DFT results

* hexagonal Mn$_{3}$Ge, +2.4% biaxial strain parallel to (0001), zero out-of-plane strain: DFT-PBEsol (remark: without LO-TO splitting) ω$_{max}$(Γ) 303 cm^-1
* Cd$_{2}$Cu (P4/mmm): MACE-MPA-0 (machine-learned potential) (remark: without LO-TO splitting) ω$_{max}$(Γ) 152 cm^-1
* Hg4S3Se (Pmm2): DFT-r2SCAN (remark: without LO-TO splitting) ω$_{max}$(Γ) 267 cm^-1
* YPb$_{2}$NbO$_{6}$ (C2/m): DFT-r2SCAN (remark: without LO-TO splitting) ω$_{max}$(Γ) 770 cm^-1
* cinnabar HgTe: DFT-PBEsol (remark: without LO-TO splitting) ω$_{max}$(Γ) 165 cm^-1; vs measured: HgTe (zinc blende, F-43m): highest zone-centre phonon = 116 cm⁻¹ (film, 1.5 K, resonant Raman scattering)
* ordered ZnS$_{0.8}$Te$_{0.2}$ (R3m), at 1.5 gigapascals: DFT-PBEsol (remark: without LO-TO splitting) ω$_{max}$(Γ) 346 cm^-1
* Ga$_{4}$N$_{2}$PAs (Pmm2): DFT-r2SCAN (remark: without LO-TO splitting) ω$_{max}$(Γ) 535 cm^-1
* ordered GaP$_{0.25}$As$_{0.25}$Sb$_{0.5}$ (Pmm2): vdW-DF3-opt2 (remark: without LO-TO splitting) ω$_{max}$(Γ) 314 cm^-1
* CaZnCN (P4/nmm): DFT-PBEsol (remark: without LO-TO splitting) ω$_{max}$(Γ) 1254 cm^-1
* LaYRu$_{2}$Co$_{2}$B$_{4}$ (C222), +0.75% [100] uniaxial strain: DFT-PBEsol (remark: without LO-TO splitting) ω$_{max}$(Γ) 720 cm^-1
* YScAu$_{4}$ (C2/m): SG4 (remark: without LO-TO splitting) ω$_{max}$(Γ) 241 cm^-1
* TaCu2 (I4/mmm): DFT-PBEsol (remark: without LO-TO splitting) ω$_{max}$(Γ) 231 cm^-1
* AgCuF$_{6}$ (R-3): HISS (remark: without LO-TO splitting) ω$_{max}$(Γ) 607 cm^-1
* BaSrMo2O8 (Pm): DFT-HSE06 (remark: without LO-TO splitting) ω$_{max}$(Γ) 957 cm^-1; vs measured: BaSrMo2O8 (alloy, I41/a): highest zone-centre phonon = 892 cm⁻¹ (FT-Raman)
* Mn3Pt (P63/mmc), on the lattice of Mn3Pb: MACE-MPA-0 (machine-learned potential) (remark: without LO-TO splitting) ω$_{max}$(Γ) 220 cm^-1
* K$_{2}$CaCl$_{4}$ (C2/m): DFT-r2SCAN (remark: without LO-TO splitting) ω$_{max}$(Γ) 252 cm^-1